Computed values

[PBE+D3(BJ)] InGa2B2P5 (I-4m2) (remark: doubtful: it includes the strain energy of another functional's geometry): formation energy from the elements = -0.1 eV per atom
[PBEsol] FeB4 (Pnnm), (010) surface, 5.3 Å film: specific surface energy = 4.0 J m⁻²
[HSE06@PBE] MgGeN₂ (magnesium germanium nitride) (P3m1, #156), (112̄0) facet, 6.4 Å film: calculated E_g (direct) = 2.254 eV; vs experiment: MgGeN2 (Pna21): band gap = 4.28 eV (film, optical transmittance)
[PBE] Si (silicon), neutral lattice vacancy (VSi), 54-atom cell, from the pure elements (remark: doubtful): formation energy E_f = 3.1 eV; vs experiment: Si (Fd-3m): vacancy formation energy = 3.6 eV (error 0.2 eV)
[r²SCAN] Hf₃ZrMo₂N₆ (R3, #146), sodium atom occupying a zirconium lattice site (NaZr), 1 in 4: DOS near E_F (about ±0.4 eV) = 0.402 states/eV per atom
[WC] hexagonal sodium bismuthide(0001) surface (P6₃/mmc, #194), 9.6 Å film: calculated E_g (direct) = 0.184 eV; vs experiment: Na3Bi (monolayer (single triple layer), (001) oriented, P63/mmc): band gap = 0.44 eV (monolayer, film, 5 K, scanning tunnelling spectroscopy)
[PBEsol] Ti₃Ta₂NbC₆(100) surface (C2/m, #12), 9.3 Å film (remark: doubtful: it includes the strain energy of another functional's geometry): specific surface energy = 3.8 J m⁻²
[PBEsol] Li₂TaNbO₆ (R3, #146), sodium atom occupying a lithium lattice site (NaLi) (site 1 of 2), 1 in 8 (remark: doubtful: it includes the strain energy of another functional's geometry): substitutional energy = 0.7 eV
[WC] SrCu2Sb2 (P4/nmm), (110) surface, 4.5 Å film: vacuum work function = 3.8 eV
[PBEsol] RuCoAl₂(110) surface (Fm3̄m, #225), 8.2 Å film: mean NN distance = 2.485 Å, slab thickness between the outermost nuclei = 6.231 Å, shortest nearest-neighbor distance = 2.450 Å
[r²SCAN] TiSi₂C₃ (I4̄m2, #119), neutral antisite carbon on the silicon sublattice (CSi), 54-atom cell, from the pure elements: formation energy E_f = 4.4 eV
[PBEsol] HfZr₂TiN₄ (P2/m, #10), chlorine atom occupying a nitrogen lattice site (ClN) (next to 2 Hf, 1 Ti and 3 Zr), 1 in 16: DOS near E_F (about ±0.4 eV) = 0.360 states/eV per atom
[MS2] SiC3 (P-4m2) (remark: doubtful: the cell and its end members may not have kept one structure): ΔH_mix from the Fd3̄m end members C and Si = 457.9 meV/atom
[PBEsol] Ti2Ni2GeSi (Pmn21): DOS near E_F (about ±0.4 eV) = 0.537 states/eV per atom
[r²SCAN] Mg₂Al₅ (I4/mmm, #139), mercury atom occupying a magnesium lattice site (HgMg), 1 in 10 (remark: doubtful: it includes the strain energy of another functional's geometry): substitutional energy = 0.2 eV
[LDA] CaCo₂O₄ (Cmcm, #63): formation energy from the elements = -1.9 eV per atom
[PBE] AlBN₂ (Cm, #8): unit-cell edge length a = 5.705 Å, lattice parameter b = 2.723 Å, lattice parameter c = 4.849 Å, interaxial angle β in the conventional cell = 103.7 °
[PBEsol+D3] trigonal Te (P3121), (0001) surface, 8.0 Å film (remark: doubtful: it includes the strain energy of another functional's geometry): specific surface energy = 1.0 J m⁻²
[PBEsol] AlF3 (R-3m): incompressibility = 132 GPa; vs experiment: AlF3 (R-3c): bulk modulus = 53.06 GPa (powder, 295 K, diamond-anvil X-ray diffraction)
[HSE06@PBE] YGaAlN₃ (P2₁, #4): calculated E_g (direct) = 3.861 eV
[PBEsol] Zn₃As₂P₄ (P4̄3m, #215): DOS near E_F (about ±0.4 eV) = 0.236 states/eV per atom
[WC] rock-salt tin telluride(001) surface, 6.3 Å film: calculated band gap = 0.5 eV; vs experiment: bulk SnTe (Fm-3m): band gap = 0.3 eV (0 K)
[PBE] LaFe₂Si₂(100) surface (I4/mmm, #139), 6.1 Å film (remark: doubtful): DOS near E_F (about ±0.2 eV) = 1.435 states/eV per atom
[PBE+D3(BJ)] Sb₂O₅ (antimony pentoxide) (C2/c, #15), arsenic atom occupying an antimony lattice site (AsSb), 1 in 8 (remark: doubtful: it includes the strain energy of another functional's geometry): substitutional energy = 1.4 eV
[PBEsol] Hg₂SSe (P3m1, #156): unit-cell edge length a = 4.247 Å, lattice parameter c = 6.954 Å, mass density = 7.829 g/cm³, mean NN distance = 2.576 Å, shortest nearest-neighbor distance = 2.548 Å
[PBE] WNb (Cmmm, #65): DOS near E_F (about ±0.2 eV) = 0.660 states/eV per atom, average Fermi velocity = 7.140 10⁵ m/s
[PBEsol] Ga₃AlPAs₃(112̄0) surface (R3m, #160), 6.0 Å film: IP = 5.2 eV
[PBEsol] Cd₂STe(112̄0) surface (P3m1, #156), 8.6 Å film: calculated E_g (direct) = 1.583 eV
[PBEsol] LiIr (P6̄m2, #187) (remark: doubtful): average Fermi velocity = 4.985 10⁵ m/s
[PBEsol] CoFe (Pm-3m): unit-cell edge length a = 2.798 Å, mass density = 8.705 g/cm³, mean NN distance = 2.423 Å, shortest nearest-neighbor distance = 2.423 Å; vs experiment: a = 2.86 Å (wairauite), density = 8.2 g/cm³ (wairauite)
[r2SCAN+rVV10] SnSb₂Te₄ (R3̄m, #166), 2D sheet, 2 layers: mean NN distance = 3.058 Å, out-of-plane distance between the outermost atoms = 25.16 Å, average interlayer distance d = 14.09 Å
[PBEsol] AlGa₃N₄(010) surface (Cm, #8), 4.7 Å film: mean NN distance = 1.854 Å, slab thickness between the outermost nuclei = 3.269 Å, shortest nearest-neighbor distance = 1.799 Å